Computed values

compound; symmetry; case; measured; method; remark; result
Mg5ZnSe6; Cmmm; -; -; PBEsol; -; K0 68 GPa
SnZnTe2; P-6m2; -; -; LDA; without LO-TO splitting; maximum zone-center phonon frequency (no LO-TO splitting) 216 cm-1
21R-SiC; -; -; "a = 3.08, c = 52.89 Å (21R); SiC (hexagonal, P63mc): density = 3.17 g/cm³ (single crystal)"; PBE; -; "lattice constant a 3.095 Å; c lattice constant 53.15 Å; calculated density 3.171 g/cm^3; mean nearest-neighbour distance 1.895 Å; shortest Si–X distance (X any atom) 1.894 Å"
SnWS2Se2; P2/m; -; -; optB88-vdW; -; DOS within ~0.2 eV of EF 0.391 states/eV per atom
ZrNCl; -; two-dimensional (2D) nanosheet, -1.2% biaxial strain in its plane; -; revPBE; -; electron affinity (EA) 4.33 eV
Ca2ZrTiO6; P4/mmm; on the lattice of Sr2ZrTiO6; -; PBE; doubtful; hole effective mass mh* harmonically averaged over directions 1.490 mₑ
Sr2ScNbO6; P4/mmm; -; -; MACE-MPA-0 (machine-learned potential); -; formation energy -3.19 eV atom⁻¹
ordered In2S2.5Se0.5; C2; at 1 GPa; -; PBE; -; "lattice constant a 11.60 Å; unit-cell edge length b 6.666 Å; c lattice constant 7.164 Å; calculated density 5.026 g/cm^3; mean nearest-neighbour distance 2.582 Å; distance from sulfur to the closest atom in its first coordination shell 2.561 Å"
KF; Fm-3m; -; -; PBEsol; doubtful; hole effective mass mh* harmonically averaged over directions 2.671 mₑ
ZrMo3Si8; C222; -; -; LDA; -; DOS within ~0.4 eV of EF 0.409 states/eV per atom
BiSbS3; -; two-dimensional (2D) nanosheet, +1.5% uniaxial strain in its plane, at right angles to a shortest lattice vector, other dimensions held; -; PBEsol; -; "mean nearest-neighbour distance 2.727 Å; vertical distance between the top and bottom atoms 6.480 Å; distance from bismuth to the closest atom in its first coordination shell 2.715 Å; longest Bi–neighbour distance in the first coordination sphere 2.954 Å"
TaMoSn2S8; Pmm2; +1% biaxial strain in the (010) plane, other dimensions held; -; r2SCAN+D3(BJ); -; "DOS within ~0.4 eV of EF 0.330 states/eV per atom; strain energy 2.218 meV atom⁻¹; mean in-plane stress σ∥ (positive = tensile) 1.721 GPa"
ordered Ba2PCl0.2Br0.8; R-3m; -; -; AM05; -; conduction-band effective mass 0.47 mₑ
wurtzite CdS; P6_3mc; -2.4% biaxial strain in the (0001) plane; CdS (F-43m): highest zone-centre phonon = 246 cm⁻¹ (film, 4.1 nm, 100 K, in situ resonant Raman); PBE; without LO-TO splitting; maximum zone-center phonon frequency (no LO-TO splitting) 291 cm-1
Sc4Al3N7; Immm; -; -; PBEsol; -; volume 10.0 Å3/atom
ordered In0.5Ga0.5AlO3; R3; -; -; PBEsol; -; conduction-band effective mass 0.30 mₑ